Computed values

r²SCAN run on LaPdNiSb2 in P4/nmm finished: volume = 21 Å³/atom
HSE06 run on YScCu₂ intermetallic in P4/mmm, (110) face, 9.4 Å thick layer (remark: doubtful: it includes the strain energy of another functional's geometry) finished: surface energy = 1.2 J/m2
PBEsol run on NdBi₂O₄I in P4/mmm, La atom occupying a Nd lattice site (La_{Nd}), 1 in every 4 substituted finished: density of states within about 0.4 eV of the Fermi level = 0.461 states/eV per atom, spin polarisation near the Fermi level = 96.82 %, net spin moment of the cell = 8.876 μB, largest spin moment on one atom = 2.884 μB
HSE06 run on copper germanide (Cu₃Ge) in P6₃/mmc, neutral Cu antisite on the Ge site (Cu_{Ge}), copper-rich, 24 atoms/cell (remark: doubtful: it includes the strain energy of another functional's geometry) finished: formation energy = -0.1 eV
PBEsol run on Mo₂Te₂SeS, 2D sheet (remark: doubtful) finished: electron affinity = 3.8 eV
r²SCAN run on Sc₈Ge₃BiTe₄ in R-3m, neutral Te vacancy defect (Vac_{Te}) (site 2 of 2), simulation box of 32 atoms finished: density of states within about 0.4 eV of the Fermi level = 0.364 states/eV per atom
HSE06 run on In₄Al₃GaN₂As₆ in Cm finished: computed band gap = 0.0 eV
r²SCAN run on K₂H₂MnOF₅ in P2₁/m, neutral F vacancy defect (Vac_{F}) (next to 1 H and 1 Mn), simulation box of 44 atoms (remark: not the ground state) finished: computed widest gap near the Fermi level = 1.387 eV, computed gap between filled and empty levels = 0.203 eV
SOGGA11 run on VCr₂Co₃Rh₂ intermetallic in C2/m finished: density of states within about 0.4 eV of the Fermi level = 1.258 states/eV per atom, spin polarisation near the Fermi level = 5.75 %, largest spin moment on one atom = 0.238 μB
TM run on potassium tantalum lead oxide (K₃Ta₂PbO₉) in P-3m1, neutral K vacancy defect (Vac_{K}) (site 2 of 2), pure-element reservoirs, 30-atom supercell (remark: doubtful: it includes the strain energy of another functional's geometry) finished: formation energy = 5.0 eV
PET-MAD-S 1.6 (machine-learned potential) run on CaCu₂GeSe₄ in I-42m finished: bulk modulus = 52 GPa
PBEsol+DMFT run on SrCaIrRh3 in R3m finished: largest lasting moment of a d shell in the paramagnet = 0.120 μB, largest instantaneous moment of a d shell = 1.171 μB, mass enhancement of the quasiparticles = 1.161
B1WC run on In₂Ga₂PAs₃ in Cmm2 finished: computed widest gap near the Fermi level = 0.821 eV, computed gap between filled and empty levels = 0.821 eV
r²SCAN run on Ta₂W₃ intermetallic in R-3m, neutral W vacancy defect (Vac_{W}) (next to 6 Ta and 2 W), simulation box of 35 atoms finished: density of states within about 0.4 eV of the Fermi level = 0.512 states/eV per atom
HSE12 run on In₆P₄AsSb in P3m1 finished: computed gap between filled and empty levels = 0.079 eV
HSE03+SOC run on Cs2PbZn2S4 in C2/m finished: computed smallest direct gap = 2.249 eV, hole mass (harmonic mean over directions) = 1.143 m_e
HISS run on zinc tin oxide (ZnSnO₃) in Pnc2, (010) face, 7.8 Å thick layer finished: electron affinity = 3.8 eV
HISS run on TeSe₂ in R-3m, 2D sheet, 5L finished: ionization potential = 5.9 eV
PBEsol+DMFT run on VPt₃S₃Se₅ in Cm, N atom occupying a S lattice site (N_{S}) (site 1 of 3), N doping level: 16.7% finished: largest lasting moment of a d shell in the paramagnet = 0.777 μB, largest instantaneous moment of a d shell = 1.936 μB
HSEsol run on ScOBr, Lu atom occupying a Sc lattice site (Lu_{Sc}) in a sheet, 1 in every 8 substituted (remark: doubtful) finished: ionization potential = 8.1 eV
evGW0@PBEsol run on scandium indium chromium oxide (ScInCrO₆) in Fmm2 finished: computed band gap = 4.2 eV
PET-OMat-S (machine-learned potential) run on Ta7VCr2Mn2 in I4mm finished: formation energy = -0.1 eV/atom
HISS run on half-Heusler ZrRuSb, (110) face, 19.9 Å thick layer finished: computed band gap = 0.0 eV
PBEsol run on KSnF3 in R-3 finished: formation energy = -2.5 eV/atom
PBEsol run on cesium yttrium tin chloride (CsYSnCl₆) in P312, (11-20) face, 3.6 Å thick layer finished: mean distance to the nearest neighbour = 2.585 Å, distance between the film's outermost nuclei = 3.360 Å, shortest distance between two atoms = 2.480 Å
HSE06 run on SrCaAg2As2 in P-3m1, (11-20) surface, 8.9 Å film (remark: doubtful: it includes the strain energy of another functional's geometry) finished: surface energy = 0.7 J/m2
r²SCAN run on cesium sodium manganese hydride (Cs₂NaMnH₆) in P-3m1, neutral H vacancy defect (Vac_{H}), simulation box of 30 atoms finished: net spin moment of the cell = 9 μB, largest spin moment on one atom = 3.703 μB
r²SCAN run on tin germanide (SnGe₁₃) in Imm2, neutral Ge vacancy defect (Vac_{Ge}) (site 3 of 7), simulation box of 28 atoms (remark: doubtful: a label or description may not fit the structure that was computed) finished: density of states within about 0.4 eV of the Fermi level = 0.206 states/eV per atom
HISS run on zirconium tin sulfide (ZrSnS₄) in Pmc2₁, 2D sheet, 1-layer finished: computed band gap = 1.6 eV
SOGGA run on alpha-TeO2 in P41212, P substituting for Te, 1 in 8 finished: computed widest gap near the Fermi level = 1.909 eV [expt.: undoped TeO2 (P41212): band gap = 3.58 eV (powder, 295 K, diffuse reflectance)]
MS-PBEl run on LaPtAl in Pnma, (001) surface, 11.7 Å film finished: work function = 2.6 eV
LDA run on PtNi₂Ga intermetallic in I-4m2, (100) face, 3.7 Å thick layer finished: work function = 5.2 eV